With DFT (PBEsol), we obtain for O₆Sn₂TiZr (Fm3̄m, no. 225) a volume per atom of 12.9 Å3/atom. Calculations on chalcopyrite CuGaS₂ (+2.4% (100) biaxial strain) with CHGNet 0.3.0 (machine-learned potential) yield a volume per atom of 19.2 Å3/atom. In experiments on unstrained CuGaS2 (I-42d), the volume is 18.75 Å³/atom (diffraction). With SCAN, we obtain for zinc-blende TiC (F-43m) a volume per atom of 13.1 Å3/atom. Experimentally, TiC (Fm-3m) has a volume of 10.13 Å³/atom (diffraction). With DFT (PBEsol), we obtain for vacancy-ordered double perovskite Cl₆Cs₂Pt (-0.75% (001) biaxial strain) a volume per atom of 29.2 Å3/atom. As measured, unstrained Cl6Cs2Pt (Fm-3m) has a volume of 29.41 Å³/atom (diffraction). With PET-OMat-S (machine-learned potential), we obtain for HfNb₃Si₄ (Pm, no. 6) (uniaxial strain ε = +2.4% along [100]) a volume per atom of 16.1 Å3/atom. Calculations on Au2O3 (Fdd2) (at 2 GPa) with DFT (PBE) yield a volume per atom of 13.7 Å3/atom. Experimentally, Au2O3 (Fdd2) at ambient pressure has a volume of 12.95 Å³/atom (diffraction). With r2SCAN meta-GGA, we obtain for hexagonal Si₂V a volume per atom of 12.5 Å3/atom. In the lab, Si2V (P6422) shows a volume of 12.82 Å³/atom (diffraction). Calculations on N₂SnZn (R3m, no. 160) (+1.5% (112̄0) biaxial strain) with SevenNet-0 (machine-learned potential) yield a volume per atom of 14.3 Å3/atom. Calculations on Ga₂NP (R3m, no. 160) with DFT (PBE) yield a volume per atom of 16.2 Å3/atom. With DFT (PBE), we obtain for Cd₃MgS₃Se (P3m1, no. 156) a volume per atom of 26.3 Å3/atom. With DFT (PBEsol), we obtain for BaHfNbO₆Sr (F4̄3m, no. 216) a volume per atom of 13.6 Å3/atom. With GFN1-xTB (tight binding), we obtain for C₂Ge₂Si₃Sn (Cm, no. 8) (-0.5% (010) biaxial strain) a volume per atom of 15.9 Å3/atom.